Computed values

Crystal & Symmetry & Case & Theory & Remark & Result & experiment \\
\hline
NiFe₂ & Fm3̄m & - & DFT-PBEsol & - & lowest optical phonon at the zone centre (negative if imaginary) 197.7 cm⁻¹ & - \\
L12 Ni₃Si & - & - & DFT (LDA) & doubtful & density of states within about 0.2 eV of the Fermi level 0.428 states/eV per atom & - \\
Sn6SSe2Te3 & C2/m & on the lattice of Ge6SSe2Te3 & PW91 & - & calculated band gap 0.00 eV & - \\
In₆Se₇ & P2₁/m & - & DFT-PBEsol & - & volume 25.3 Å³/atom & In6Se7 (P21): volume = 25.55 Å³/atom (diffraction) \\
RhNiAl₂ & P4/mmm & - & DFT-PBE & - & lowest optical phonon at the zone centre (negative if imaginary) 145.5 cm⁻¹ & - \\
MgZnBr₄ & P2/m & with the lattice vectors of MgZnCl₄ & HSE06@PBE & - & calculated smallest direct gap 4.881 eV & - \\
InS & - & isolated sheet, with the lattice vectors of InSe & PET-OMAD-S (machine-learned potential) & without LO-TO splitting & top optical phonon 263 cm-1 & - \\
Nb₂CrSi₆ & C222 & - & MACE-MPA-0 (machine-learned potential) & - & bulk modulus 207 GPa & - \\
HgBr₂ & P4₂/nmc & - & DFT (LDA) & - & lowest optical phonon at the zone centre (negative if imaginary) 13.03 cm⁻¹ & - \\
SrNi₂Ge₂O₇ & Cmcm & - & PBE+U & - & net moment 0.00 μB/atom & - \\
K2NiF4-type Ca₂SiO₄ & - & under biaxial strain of -1% in the (110) plane & DFT-r2SCAN & - & calculated band gap 4.92 eV & - \\
Y3Si6N11 & P4bm & -0.5% biaxial strain in the (001) plane & DFT-PBEsol & - & volume 11.8 Å³/atom & - \\
TaMoC2 & P4/mmm & on the lattice of ZrTaC2 & DFT-r2SCAN & - & calculated band gap 0.00 eV & - \\
ScNbSi₄ & I4/mmm & - & DFT-PBE & - & density of states within about 0.2 eV of the Fermi level 0.568 states/eV per atom & - \\
In8TeSeS6 & Cm & - & DFT-PBE & - & hole mass (harmonic mean over directions) 0.853 m_e & - \\
GaAlSb₂ & P4̄m2 & under biaxial strain of -3% in the (001) plane & DFT-PBE & - & energy relative to the unstrained cell 14.47 meV/atom; mean in-plane stress, positive in tension -2.622 GPa & - \\